Calculated properties

DFT (PBEsol) gives L12 Mn3Ge [Pm-3m] a D(E) averaged from about 0.2 eV below to about 0.2 eV above E_F of 1.125 states/eV per atom, a ⟨v_F⟩ of 1.858 10⁵ m/s, a spin polarisation near the Fermi level of 63.25 % and a highest spin moment of any atom of 1.687 Bohr magnetons. Experimentally, it has an ordered moment of 0.87 μB (powder, for Mn, saturation magnetisation per Mn).
HSE06 hybrid DFT predicts that AuCu [Pmma, no. 51] has a D(E) averaged from about 0.2 eV below to about 0.2 eV above E_F of 0.197 states/eV per atom, a ⟨v_F⟩ of 13.06 10⁵ m/s and a structural energy difference relative to the I41/amd form of -17.12 meV/atom.
vdW-DF-C09 predicts that LaNiAl2 [Cmcm, no. 63] has a D(E) averaged from about 0.2 eV below to about 0.2 eV above E_F of 0.621 states/eV per atom.
DFT (PBEsol) predicts that Ti2Ru3Al [P4/mmm, no. 123] (under biaxial strain of +1.2% in the (001) plane) (remark: doubtful) has a D(E) averaged from about 0.2 eV below to about 0.2 eV above E_F of 0.455 states/eV per atom.
TASK predicts that TiZr3Ga2 [Fmm2] (on the lattice of HfZr3Ga2) has a D(E) averaged from about 0.2 eV below to about 0.2 eV above E_F of 0.957 states/eV per atom.
DFT-LDA predicts that TaRhCoZn [I-4m2] (at 20 GPa) has a D(E) averaged from about 0.2 eV below to about 0.2 eV above E_F of 0.342 states/eV per atom and a ⟨v_F⟩ of 5.472 10⁵ m/s.
HSE06 hybrid DFT predicts that MgSn2 [R-3m, no. 166] has a D(E) averaged from about 0.2 eV below to about 0.2 eV above E_F of 0.270 states/eV per atom and a ⟨v_F⟩ of 9.009 10⁵ m/s.
DFT-LDA gives TiNbWN3 [P-6] a D(E) averaged from about 0.2 eV below to about 0.2 eV above E_F of 0.073 states/eV per atom.